DFT results

| crystal | symmetry | case | functional | remark | result | observed |
|---|---|---|---|---|---|---|
| ScGaO3 | Pnma | (100) surface, 10.8 Å film | CHGNet 0.3.0 (machine-learned potential) | - | surface energy 0.93 J/m² | - |
| cubic NiO(001) surface | - | 8.4 Å thick layer | MACE-MPA-0 (machine-learned potential) | not the ground state | surface energy 1.49 J/m² | - |
| face-centered cubic Ru(111) surface | - | 8.8 Å thick layer | EAM (force field) | - | surface energy 2.67 J/m² | - |
| orthorhombic Li₂AgCl₃(010) surface | Immm | 13.1 Å thick layer | r²SCAN | - | computed smallest direct gap 3.540 eV | - |
| monoclinic Ca₂TiMn₂O₈ | C2/m | - | PBEsol | - | formation energy -2.57 eV per atom | - |
| monoclinic BaAsBr | Cc | - | PET-OMat-S (machine-learned potential) | - | volume 35.4 Å³ per atom | - |
| bcc In(111) surface | - | 14.3 Å thick layer | PBE+D3(BJ) | - | work function 3.96 eV | In (tetragonal, I4/mmm): work function 4.12 eV |
| L10 TiAl | - | - | rSCAN | - | density of states within about 0.4 eV of the Fermi level 0.795 states/eV per atom | - |
| rutile (TiO₂) | - | (100)-oriented surface, 4.6 Å thick layer | PBEsol | - | ionization energy 8.01 eV | TiO2 (P42/mnm): ionisation energy 8.2 eV ((110) face) |
| tetragonal CdPbO₂ | P4mm | two-dimensional (2D) nanosheet, 4-layer stack | PBE0@PBE | doubtful | ionization energy 4.95 eV | - |
| Pb2HfTiO6 | P4mm | - | PBEsol | - | lattice constant a 3.998 Å; density 9.278 g/cm³; mean distance to the nearest neighbour 2.070 Å; mean distance from Hf to its 5 nearest neighbours 2.021 Å | - |
| orthorhombic FeB(001) surface | Pnma | 4.0 Å thick layer | LDA | doubtful: it includes the strain energy of another functional's geometry | surface energy 3.43 J/m² | - |
| trigonal SrGaSiH(112̄0) surface | P3m1 | 6.3 Å thick layer | r²SCAN | - | ionization energy 3.96 eV | - |
| Ge(001) surface | - | 4.3 Å thick hydrogen-passivated film | PBEsol | - | surface energy relative to the bulk and H2 molecules 0.588 J/m² | - |
| trigonal Bi₆TeSe₅ | P3m1 | - | r2SCAN+D4 | - | computed gap between filled and empty levels 0.000 eV | - |
| tetragonal AlGaAs₂ | P4/mmm | - | RPBE | - | bulk modulus 73 GPa | - |
| monoclinic W₂Mo₂Se₇Te | Pm | - | LDA | doubtful: it includes the strain energy of another functional's geometry | formation energy -0.59 eV per atom | - |
| tetragonal FeCo₂Ni₃(110) surface | P4mm | 6.9 Å thick layer | r²SCAN | - | density of states within about 0.2 eV of the Fermi level 0.929 states/eV per atom; spin polarisation near the Fermi level -67.43 %; largest spin moment on one atom 3.147 μB | - |
| Mo | Im-3m | - | SCAN | - | density of states within about 0.2 eV of the Fermi level 0.544 states/eV per atom; mean Fermi velocity 8.678 10⁵ m/s | - |
| rhombohedral Al₂Se₃ | R3 | - | PBE0@PBE | - | computed widest gap near the Fermi level 2.915 eV; computed gap between filled and empty levels 2.915 eV | Al2Se3 (defect wurtzite, P63mc): band gap 3.1 eV (300 K) |
| InTe | - | (001)-oriented slab, thickness ≈ 9 Å, Cd substituted for the outermost In | PBE | - | mean distance to the nearest neighbour 3.044 Å; height between the outermost atoms 6.245 Å; distance from a replaced site to the nearest atom of the rest of the film 2.965 Å | - |
| wurtzite ZnSe | P63mc | - | HSE06@PBE | - | computed band gap 2.43 eV | band gap 2.8 eV (wurtzite, 300 K, direct) |
| alpha-GeSe | Pnma | two-dimensional (2D) nanosheet, 4-layer stack | PBE0@PBE | - | computed band gap 1.92 eV | GeSe (Pnma): band gap 1.26 eV (nanostructure, 4 layers, diffuse reflectance) |
| orthorhombic In₂AlGaP₃As | Amm2 | - | MACE-MPA-0 (machine-learned potential) | - | highest zone-centre vibration of the computed cell 391.4 cm⁻¹; energy of mixing from In2Ga2P3As and In2Al2P3As in the Amm2 structure 6.750 meV/atom | - |